PBEsol gives V4GaGeC2 (P-6m2) a ρ(300 K) of 18.9 μΩ cm.
PBEsol gives Y3TeS2 (P-3m1) a ρ(300 K) of 45.9 μΩ cm.
PBEsol gives B2 ruthenium aluminide a ρ(300 K) of 6.6 μΩ cm. Experiment gives it a resistivity of 14.3 μΩ cm (polycrystal, 300 K, van der Pauw).
PBEsol gives Mo5W (P4/mmm, No. 123) (on the lattice of Ta5W) a ρ(300 K) of 10.1 μΩ cm.
PBEsol gives VTa3 (P4/mmm) a ρ(300 K) of 17.6 μΩ cm.
PBEsol predicts that MgZr4Zn (P4/mmm, No. 123) has a ρ(300 K) of 86.8 μΩ cm.
r²SCAN gives W2IrPt (Pmmm, No. 47) a ρ(300 K) of 19.9 μΩ cm.
PBEsol gives Mo4InB2P (P-6m2, No. 187) a ρ(300 K) of 28.5 μΩ cm.
PBEsol gives Ag7Pt (Fm-3m, No. 225) (on the lattice of Rh7Pt) a ρ(300 K) of 1.4 μΩ cm.
r²SCAN gives NbWSi (Fmmm, No. 69) a ρ(300 K) of 48.4 μΩ cm.
PBEsol predicts that Ti4GaSnN2 (P-6m2) (on the lattice of Zr4GaSnN2) has a ρ(300 K) of 50.4 μΩ cm.
r²SCAN gives Hf2Al (P63/mmc, No. 194) (on the lattice of Nb2Al) a ρ(300 K) of 38.2 μΩ cm.
r²SCAN predicts that La2AsTe (P4/mmm, No. 123) has a ρ(300 K) of 23.2 μΩ cm.
r²SCAN gives Zr4Sn2CN (P-3m1) a ρ(300 K) of 20.3 μΩ cm.
r²SCAN predicts that ZrAgGa (C2/m, No. 12) has a ρ(300 K) of 40.8 μΩ cm.
PBEsol predicts that Ti6Si2C (P-62m, No. 189) has a ρ(300 K) of 19.0 μΩ cm.
PBEsol gives Pd3Zn (Pmmm, No. 47) a ρ(300 K) of 8.9 μΩ cm.
PBEsol predicts that Mo2RuNi (Cmmm) has a ρ(300 K) of 12.3 μΩ cm.
r²SCAN predicts that Ta2NbN3 (Ima2, No. 46) has a ρ(300 K) of 12.2 μΩ cm.
r²SCAN gives ZrAuAl2 (P4/mmm, No. 123) a ρ(300 K) of 15.5 μΩ cm.
r²SCAN gives Ti6N (Cmmm, No. 65) a ρ(300 K) of 64.8 μΩ cm.
PBEsol gives CuPd (P3m1, No. 156) (on the lattice of RhPd) a ρ(300 K) of 4.7 μΩ cm. Experimentally, unstrained CuPd (Pm-3m) has a resistivity of 5.48 μΩ cm (polycrystal, 295 K, resistometry).
r²SCAN predicts that TiP-type ZrAs (P63/mmc) (at 10 GPa) has a ρ(300 K) of 28.0 μΩ cm. As measured, ZrAs (P63/mmc) at ambient pressure has a resistivity of 393 μΩ cm (powder, 300 K, four-lead).
r²SCAN predicts that Ti4AgAl3 (Pmmm) has a ρ(300 K) of 29.1 μΩ cm.
PBEsol gives BaAuIn2Ge (I4mm, No. 107) (on the lattice of BaAuAl2Ge) a ρ(300 K) of 19.2 μΩ cm.
r²SCAN predicts that ZrCuSiP (P4/nmm, No. 129) has a ρ(300 K) of 15.6 μΩ cm.
PBEsol predicts that ZrAgCd2 (P4/mmm, No. 123) (on the lattice of ZrAgIn2) has a ρ(300 K) of 43.2 μΩ cm.
PBEsol predicts that Ti2W3C5 (Amm2, No. 38) (remark: doubtful) has a ρ(300 K) of 104.1 μΩ cm.
PBEsol predicts that Ag2Ni3Sn2 (R-3m) has a ρ(300 K) of 12.1 μΩ cm.
PBEsol predicts that Zr2WSi6 (C222, No. 21) has a ρ(300 K) of 19.2 μΩ cm.
r²SCAN predicts that rhodium metal (Rh) (P63/mmc, No. 194) (-1% biaxial strain in the (0001) plane) has a ρ(300 K) of 7.3 μΩ cm. When unstrained Rh (Fm-3m) is measured, the resistivity is 4.3 μΩ cm (polycrystal, 273.2 K).
PBEsol gives YTiAl4 (F-43m) a ρ(300 K) of 19.3 μΩ cm.